Computed values

AlHCl in I4/mmm, in the InHCl lattice | GGA-PBEsol | computed E$_{g}$ (direct) 2.131 eV
PbK$_{2}$GeBr$_{6}$ in R3, under 3 GPa pressure | DD-PBE0 | computed E$_{g}$ (direct) 3.009 eV
Ag$_{4}$S$_{3}$O$_{3}$ in P1, under biaxial strain of -2% in the (100) plane | r²SCAN | computed E$_{g}$ (direct) 0.340 eV
Cd2YPO6 in R-3 | vdW-DF-cx | computed E$_{g}$ (direct) 1.978 eV
YAuSTe in R-3m | vdW-DF2 | computed E$_{g}$ (direct) 1.066 eV
SiO$_{2}$ in C2, uniaxial strain ∥ [100]: +1.5%, transverse dimensions constant | r²SCAN | computed E$_{g}$ (direct) 6.461 eV; vs experimental value: unstrained SiO2 (P42/mnm): optical gap = 8.75 eV (single crystal, 290 K, optical absorption threshold)
Fr$_{2}$AsCl$_{5}$ in I4mm, under biaxial strain of +0.75% in the (001) plane | TASK | computed E$_{g}$ (direct) 4.364 eV
SrCa4CdS6 in C2/m, on the lattice of SrCa4CdSe6 | GGA-PBEsol | computed E$_{g}$ (direct) 2.152 eV
AlGa$_{2}$In$_{2}$Sb$_{5}$ in I$\bar{4}$m2 | sX-LDA | computed E$_{g}$ (direct) 0.331 eV
BaAl2O4 in C2, -1.2% uniaxial strain along [001] | HSE | computed E$_{g}$ (direct) 5.917 eV; vs experimental value: unstrained BaAl2O4 (P63): band gap = 5.8 eV (approximate)
Ca2BN2Br in R-3m | PBE0 | computed E$_{g}$ (direct) 5.168 eV
GaInPSb in Pmm2 | HISS | computed E$_{g}$ (direct) 0.955 eV
HOF in P2$_{1}$2$_{1}$2$_{1}$, under 1 GPa pressure | HSE06+D3 | computed E$_{g}$ (direct) 6.439 eV
Tl2HgSiSe4 in I-42m, at 1 GPa | r²SCAN | computed E$_{g}$ (direct) 1.149 eV
CuAu-ordered InCuSe$_{2}$ | HSE | computed E$_{g}$ (direct) 0.682 eV; vs experimental value: InCuSe2 (chalcopyrite, I-42d): band gap = 1.04 eV
monoclinic Ag2Ga2SeSTe2 in C2, #5, +1% biaxial strain in the (001) plane | LDA | computed E$_{g}$ (direct) 0.378 eV
ZrSiC2 in P63mc, -2.25% biaxial strain in the (0001) plane | HSE | computed E$_{g}$ (direct) 1.503 eV | ΔE vs. the undeformed cell 15.25 meV atom⁻¹ | direction-averaged in-plane stress σ$_{ip}$ (positive for tension) -8.419 GPa
SrZn2O3 in Immm, -1.5% biaxial strain in the (001) plane | GGA-PBEsol | computed E$_{g}$ (direct) 1.937 eV
Hg2ZnSeTe2 in Cm | HSEsol | computed E$_{g}$ (direct) 0.327 eV
Ga4CN2O in I-42m, on the lattice of Al4CN2O | HSE | computed E$_{g}$ (direct) 3.389 eV
Sc2InN3 in Pmmm | LDA | computed E$_{g}$ (direct) 0.625 eV
GaTe in R$\bar{3}$m, uniaxially strained by +0.75% along [11$\bar{2}$0] | HSE06+D3(BJ) | computed E$_{g}$ (direct) 1.172 eV | ΔE vs. the undeformed cell 0.382 meV atom⁻¹ | applied uniaxial stress (σ > 0 for tension) 0.590 GPa; vs experimental value: GaTe (P63/mmc): smallest direct gap = 1.45 eV (film, optical transmission)
KCaBr3 in Cmcm, -2.25% biaxial strain in the (001) plane | EV93 | computed E$_{g}$ (direct) 5.094 eV
CuK$_{4}$CsO$_{2}$Se in P4/mmm | r²SCAN+D3(BJ)-ATM | computed E$_{g}$ (direct) 1.499 eV